With MACE-MPA-0 (machine-learned potential), we obtain for Cs6OCl4 (R-3c) a volume per atom of 40.8 Å^3/atom. Experiment gives it a volume of 38.18 Å³/atom (diffraction).